{"formula": "molybdenum(IV) selenide", "case": "2D sheet, +1% uniaxial strain along the shortest lattice vector, other dimensions fixed", "xc": "PET-MAD-S 1.6 (machine-learned potential)", "remark": "without LO-TO splitting", "highest-frequency Γ mode without LO–TO splitting [cm-1]": 349}
{"formula": "tetragonal lead titanium oxide", "case": "+1% biaxial strain in (001), no Poisson relaxation", "expt.": "unstrained PbTiO3 (tetragonal perovskite, P4mm): highest zone-centre phonon 626.8 cm⁻¹ (ceramic, 300 K, unpolarised Raman)", "xc": "PBE", "remark": "without LO-TO splitting", "highest-frequency Γ mode without LO–TO splitting [cm-1]": 757}
{"formula": "PdPtNi2", "sg": "Pmmm", "xc": "EAM (force field)", "remark": "without LO-TO splitting", "highest-frequency Γ mode without LO–TO splitting [cm-1]": 255}
{"formula": "LiErTa", "sg": "P63/mmc", "xc": "PET-OMat-S (machine-learned potential)", "remark": "without LO-TO splitting", "highest-frequency Γ mode without LO–TO splitting [cm-1]": 399}
{"formula": "PbGe4Se3Te2", "sg": "R3m", "xc": "PET-OMAD-S (machine-learned potential)", "remark": "without LO-TO splitting", "highest-frequency Γ mode without LO–TO splitting [cm-1]": 180}
{"formula": "Sr2ZrTiO6", "sg": "Amm2", "xc": "SevenNet-l3i5+D3(BJ) (machine-learned potential)", "remark": "without LO-TO splitting", "highest-frequency Γ mode without LO–TO splitting [cm-1]": 759}
{"formula": "PbCsClI2", "sg": "Pmmm", "xc": "PET-OMAD-S (machine-learned potential)", "remark": "without LO-TO splitting", "highest-frequency Γ mode without LO–TO splitting [cm-1]": 120}
{"formula": "Th3Ge2", "sg": "P4/mbm", "case": "biaxial ε_∥ = -2.25%, (001) plane", "xc": "r²SCAN", "remark": "without LO-TO splitting", "highest-frequency Γ mode without LO–TO splitting [cm-1]": 197}
{"formula": "SnHfSrPbO6", "sg": "Pmmm", "case": "9 GPa", "xc": "MACE-MPA-0 (machine-learned potential)", "remark": "without LO-TO splitting", "highest-frequency Γ mode without LO–TO splitting [cm-1]": 838}
{"formula": "Al2NP", "sg": "Pmn21", "xc": "PBE+D3(BJ)", "remark": "without LO-TO splitting", "highest-frequency Γ mode without LO–TO splitting [cm-1]": 629}
{"formula": "Ga2CS", "sg": "P3m1", "case": "biaxial ε_∥ = +2%, (0001) plane", "xc": "PBE", "remark": "without LO-TO splitting", "highest-frequency Γ mode without LO–TO splitting [cm-1]": 615}
{"formula": "CaSnO3", "sg": "Pm-3m", "case": "on the lattice of CaTiO3", "xc": "PBEsol", "remark": "without LO-TO splitting", "highest-frequency Γ mode without LO–TO splitting [cm-1]": 959}
{"formula": "orthorhombic silicon(IV) selenide", "sg": "Ibam", "case": "biaxial ε_∥ = -1.5%, (100) plane", "expt.": "unstrained SiSe2 (bulk chain structure of edge-sharing tetrahedra, Ibam): highest zone-centre phonon 515 cm⁻¹ (Raman)", "xc": "PET-OMat-S+D3(BJ) (machine-learned potential)", "remark": "without LO-TO splitting", "highest-frequency Γ mode without LO–TO splitting [cm-1]": 496}
{"formula": "BiAgPI", "sg": "R3m", "xc": "PBE+D3(BJ)", "remark": "without LO-TO splitting", "highest-frequency Γ mode without LO–TO splitting [cm-1]": 249}
{"formula": "ZnHgSTe", "sg": "P-4m2", "xc": "r²SCAN", "remark": "without LO-TO splitting", "highest-frequency Γ mode without LO–TO splitting [cm-1]": 266}
{"formula": "AlGaNSb", "sg": "R3m", "xc": "PBE", "remark": "without LO-TO splitting", "highest-frequency Γ mode without LO–TO splitting [cm-1]": 655}